Computed values

Calculations on rhombohedral Bi3SbTe6 [R-3m, rhombohedral] with PET-OMat-S+D3(BJ) (machine-learned potential) yield an average volume per atom of 33.4 Å^3/atom.

With DFT-LDA, we obtain for monoclinic AsGaSc2N4 [Pm, monoclinic] a ΔH_f of -1.11 eV atom⁻¹.

Calculations on TiNbN2 [P4/mmm] (+1% uniaxial strain along [100]) with DFT (PBE) yield a cell parameter along the c axis of 4.320 Å, a crystallographic density D_x of 6.822 g/cc, a mean nearest-neighbour distance of 2.160 Å, a minimum distance from Nb to its nearest neighbors of 2.160 Å, a distance from niobium to the furthest atom in its first coordination sphere of 2.181 Å and a ⟨ε_⊥⟩ of -0.336 %.

Calculations on orthorhombic Sr2ZrGeO6 [Amm2, orthorhombic] with optB86b-vdW (remark: doubtful: it includes the strain energy of another functional's geometry) yield a ΔH_f of -2.97 eV atom⁻¹.

With DFT (PBEsol), we obtain for rhombohedral Hf3Nb2C5 [R-3m, rhombohedral] (external pressure of 5 GPa) a DOS within ~0.2 eV of E_F of 0.287 states/eV per atom.

With rigid-ion Morse (force field), we obtain for cubic ordered Ba0.5Sr0.5TiO3 [Fm-3m, cubic] (uniaxial [111] strain of -0.75%) an average volume per atom of 12.4 Å^3/atom.

Calculations on monoclinic Ta2AlCN2 [Pm, monoclinic] with WC yield a DOS within ~0.2 eV of E_F of 0.346 states/eV per atom.

With MACE-MPA-0 (machine-learned potential), we obtain for tetragonal Mn2Pt3Ni3 [P4mm, tetragonal] a ΔH_f of -0.25 eV atom⁻¹.

Calculations on cubic aluminum arsenide with GFN1-xTB (tight binding) yield an average volume per atom of 21.7 Å^3/atom. When it is measured, the volume is 22.67 Å³/atom (diffraction).

Calculations on ScTaO4 [I-4m2] (+3% uniaxial strain along [100]) with GW (G0W0@PBE) yield a calculated E_g of 4.06 eV.

Calculations on orthorhombic Ni2AuAg [Pmm2, orthorhombic] (uniaxial [100] strain of -1%) with MACE-MPA-0 (machine-learned potential) yield an average volume per atom of 14.6 Å^3/atom.

With PBE+D3(BJ), we obtain for trigonal PtSeTe [P3m1, trigonal] (external pressure of 0.5 GPa) a DOS within ~0.2 eV of E_F of 0.338 states/eV per atom and an average Fermi velocity of 5.246 10⁵ m/s.

With DFT-LDA, we obtain for tetragonal RuNiGa2 [P4/mmm, tetragonal] a density of states at the Fermi energy of 0.351 states/eV per atom and an average Fermi velocity of 5.490 10⁵ m/s.

Calculations on Cd4Zn2S3Se3 [P3m1] with Stillinger-Weber (force field) (remark: without LO-TO splitting) yield a top zone-centre optical mode of 415 cm-1.

Calculations on trigonal ordered In0.5Al0.5N [P3m1, trigonal] with SevenNet-0 (machine-learned potential) yield an average volume per atom of 13.3 Å^3/atom.

Calculations on tetragonal ZnSnSb2 (zinc tin antimonide) [I-42d, tetragonal] with r2SCANh yield a calculated E_g of 0.60 eV. As measured, it has a band gap of 0.4 eV (chalcopyrite).

With MACE-MPA-0 (machine-learned potential), we obtain for orthorhombic MoNb2N3 [Immm, orthorhombic] (remark: without LO-TO splitting) a top zone-centre optical mode of 563 cm-1.

Calculations on monoclinic TiSn3S4Se4 [C2/m, monoclinic] with r2SCAN meta-GGA yield a length of lattice vector a of 12.61 Å, a lattice parameter b of 7.694 Å, a cell parameter along the c axis of 7.323 Å, a crystallographic density D_x of 4.760 g/cc, a mean nearest-neighbour distance of 2.561 Å and a conventional unit cell angle β of 123.6 deg.

Calculations on monoclinic TaWGe2Si2 [Cm, monoclinic] with rSCAN yield a density of states at the Fermi energy of 0.234 states/eV per atom.

Calculations on tetragonal ordered PbZr0.5Ti0.5O3 [P4mm, tetragonal] (uniaxial [110] strain of -3%) with HSE06 hybrid DFT yield a calculated minimum direct energy gap of 3.892 eV.

With SevenNet-0 (machine-learned potential), we obtain for trigonal Ti2NbN3 [P-3m1, trigonal] (+2.4% (0001) biaxial strain) a strain energy of 10.38 meV per atom and a direction-averaged in-plane stress σ_ip (positive for tension) of 6.844 GPa.

With DFT-LDA, we obtain for tetragonal Sr2TiMnO6 [P4/mmm, tetragonal] (remark: not the ground state) a length of lattice vector a of 3.815 Å, a cell parameter along the c axis of 7.567 Å, a crystallographic density D_x of 5.639 g/cc, a mean nearest-neighbour distance of 2.038 Å, a minimum distance from O to its nearest neighbors of 1.844 Å and a distance from oxygen to the furthest atom in its first coordination sphere of 1.939 Å.

With DFT (PBEsol), we obtain for monoclinic Fe2Ni5 [C2/m, monoclinic] (+1.5% (001) biaxial strain) a DOS within ~0.2 eV of E_F of 1.097 states/eV per atom, a spin polarisation near the Fermi level of -68.83 %, a highest spin magnetic moment among all atomic sites of 2.645 Bohr magnetons, a strain energy of 4.381 meV per atom and a direction-averaged in-plane stress σ_ip (positive for tension) of 4.357 GPa.

Calculations on monoclinic LaLuO3 (lanthanum lutetium oxide) [P21/m, monoclinic] (+2% (001) biaxial strain) with MACE-MPA-0 (machine-learned potential) yield a strain energy of 3.546 meV per atom and a direction-averaged in-plane stress σ_ip (positive for tension) of 1.674 GPa.